DFT-PBEsol gives Sc4O3S3 (P2/m) (at 16 GPa) a computed bandgap of 0.00 eV.

PBE0@PBE predicts that a sheet of Al₂SeS has a computed bandgap of 3.24 eV.

DFT-r2SCAN gives Zr₂PbSnO₆ (P4/mmm) a computed bandgap of 2.41 eV.

DFT-PBE predicts that InPd₅As (P4/mmm) has a computed bandgap of 0.00 eV.

revTPSS gives Ti₃W₄Ta (Cmmm) a computed bandgap of 0.00 eV.

PBE0 predicts that HfGeSi2O8 (I-4m2) (-3% biaxial strain in the (001) plane) has a computed bandgap of 4.39 eV.

AM05 gives CdPbSSe (R3m) (+1% biaxial strain in the (11-20) plane) a computed bandgap of 0.56 eV.

DFT-PBEsol gives Mg2CdZnO4 (C2/m) a computed bandgap of 1.82 eV.

DFT-HSE06 gives InGaN2 (P3m1) a computed bandgap of 1.27 eV. In the lab, In0.5Ga0.5N (alloy, wurtzite, P63mc) shows a band gap of 1.75 eV (film, 295 K, optical absorption).

DFT (LDA) predicts that 24R-SiC (R3m) (at 1.5 GPa) has a computed bandgap of 1.66 eV. In the lab, SiC (24R, R3m) at ambient pressure shows a band gap of 2.73 eV.

rSCAN gives AlGa₂Mn (Fm3̄m) (remark: not the ground state) a computed bandgap of 0.00 eV.

GW (G0W0@PBE) gives Ti₂LaKO₆ (P4/mmm) a computed bandgap of 3.40 eV.

r²SCAN+D3(BJ) predicts that AgLaO₂ (R3̄m) (at 10 GPa) has a computed bandgap of 3.30 eV.

vdW-DF-cx predicts that MoWSSe₃ (P3m1) has a computed bandgap of 0.50 eV.

DFT-PBEsol gives AlCu₂Ni (P2/m) a computed bandgap of 0.00 eV.

PW91 gives Al₄CuMgO₈ (F4̄3m) a computed bandgap of 0.00 eV.

HSE06@PBE gives wurtzite gallium nitride (+1% uniaxial strain along [1-100]) a computed bandgap of 2.86 eV. As measured, unstrained GaN (P63mc) has a band gap of 3.3 eV (298 K).

PBE0@PBE predicts that cubic lithium bismuthide (Fm3̄m) has a computed bandgap of 1.45 eV. Experimentally, it has a band gap of 0.7 eV (thermal gap).

DFT-PBE gives Pb₂Si₃CGe₄ (R3m) a computed bandgap of 0.00 eV.

DFT-PBE predicts that CuSrBaO₃ (Imm2) has a computed bandgap of 0.00 eV.

DFT-HSE06 gives Zr₂HfS₃Se₃ (P3m1) (-4.5% uniaxial strain along [11-20]) a computed bandgap of 0.69 eV.

DFT-PBE gives BiY₂SbO₇ (Imma) a computed bandgap of 2.73 eV.

DFT (LDA) gives MnLiAs (P4/nmm) (+1% biaxial strain in the (001) plane) a computed bandgap of 0.00 eV.

DFT-PBE gives Cu2PI (R-3m) a computed bandgap of 0.00 eV.

HSE06@PBE predicts that Zr₂CaBaO₆ (P4/mmm) has a computed bandgap of 5.07 eV.

PBE+D4 predicts that Si₂P₂O (Cmc2₁) (+2% biaxial strain in the (001) plane) (remark: doubtful: the k-points may have missed a band edge, or a crossing of bands) has a computed bandgap of 1.40 eV.

DFT-PBE gives ZrO2 (P42/nmc) (+1.5% biaxial strain in the (110) plane) a computed bandgap of 4.00 eV. Measurements on unstrained ZrO2 (tetragonal, P42/nmc) find a band gap of 5.8 eV.

DFT-PBEsol predicts that L12 Fe3Ga (Pm-3m) (-1.5% uniaxial strain along [001]) has a computed bandgap of 0.00 eV.

DFT-PBE gives Zr3HfTi4Si8 (Pmm2) a computed bandgap of 0.00 eV.

HSE06@PBE gives InB₅P₆ (P6̄2m) (at 2 GPa) (remark: doubtful: the step to a band edge, which was taken from another method's bands, may not hold here) a computed bandgap of 0.52 eV.

PBE0 predicts that In2NAs (Pmn21) (+3.6% biaxial strain in the (001) plane, other dimensions held) (remark: doubtful: the step to a band edge, which was taken from another method's bands, may not hold here) has a computed bandgap of 0.00 eV.

vdW-DF gives magnesium hydride (MgH₂) (Fm3̄m) a computed bandgap of 0.00 eV.